First-principles data

LiYS2 (space group I41/amd), -1.6% biaxial strain in the (001) plane; LDA; cell volume per atom 18.8 Å³ per atom
Co₂AuIn (space group No. 123); GGA-PBEsol; cell volume per atom 14.1 Å³ per atom
trigonal selenium (space group No. 152), +1.5% uniaxial deformation along [1-100]; optB88-vdW (remark: doubtful: it relaxed to a cell whose proportions differ from the given one's by over 8%); cell volume per atom 27.1 Å³ per atom [measured: unstrained Se (P3221): volume 27.10 Å³/atom (diffraction)]
Ru2NiAl3 (space group P-3m1), +3% biaxial strain in the (0001) plane; vdW-DF3-opt2; cell volume per atom 13.5 Å³ per atom
alpha-tin; AM05+SOC; cell volume per atom 35.4 Å³ per atom [measured: volume 34.19 Å³/atom (diffraction)]
CrB-type YGe; mBEEF; cell volume per atom 22.7 Å³ per atom
Ga₄AlAs₃Sb₂ (space group No. 160), under biaxial strain of -1.2% in the (10-10) plane; HISS; cell volume per atom 24.3 Å³ per atom
Hg₄S₃Se (space group No. 139); r²SCAN; cell volume per atom 21.7 Å³ per atom
Hf₃TaN (space group No. 221); vdW-DF; cell volume per atom 18.1 Å³ per atom
LuLi2GaS4 (space group I-4); PBEsol+D3(BJ); cell volume per atom 21.2 Å³ per atom
K₂LiTlCl₆ (space group No. 225); r²SCAN; cell volume per atom 26.6 Å³ per atom
Ba₄PdP (space group No. 10); r²SCAN; cell volume per atom 49.2 Å³ per atom
RuCu₂Al₃ (space group No. 123); LDA; cell volume per atom 12.7 Å³ per atom
Ga2AlB2N5 (space group Imm2), at 2 GPa; optB88-vdW; cell volume per atom 9.0 Å³ per atom
HfZrO₄ (HZO) (space group No. 31); r²SCAN; cell volume per atom 10.0 Å³ per atom
Mo2GeSi3 (space group P4/mmm); BEEF-vdW; cell volume per atom 14.0 Å³ per atom